Formula	Space group	Case	Theory	Remark	Result	lab value
orthorhombic CaZnSi	Cmcm	-	r2SCAN	-	DOS within ~0.4 eV of E_F 0.241 states/eV per atom	-
orthorhombic Y₂NiAg	Amm2	shear strain of +2.25% between the [001] and [100] directions	MACE-MPA-0 (machine-learned potential)	without LO-TO splitting	top zone-centre optical mode 167 cm-1	-
Sn3Ge2Si	P3m1	-	OFR2	-	DOS within ~0.2 eV of E_F 0.015 states/eV per atom	-
ScInCO	R-3m	-	HSE06	-	calculated smallest valence-to-conduction band gap at the same k-point 0.649 eV; direction-averaged hole mass m_h (harmonic mean) 0.300 m₀	-
monoclinic Ag₃ZrF₇	Cm	-	PBEsol	-	static relative permittivity 13.3	-
Cs3RhF6	R-3	-	LDA	-	orientationally averaged electronic relative permittivity ε_r,∞ 2.738; long-wavelength index of refraction (isotropic average) 1.655; linear birefringence (e-ray index minus o-ray index) 0.005	-
hexagonal BN	-	-0.75% [1-100] uniaxial strain	rVV10	-	cell volume per atom 9.1 Å³/atom	unstrained BN (P63/mmc): volume = 9.04 Å³/atom (diffraction)
InGaS2	P21/m	-	HSE06	-	formation enthalpy -0.59 eV/atom	-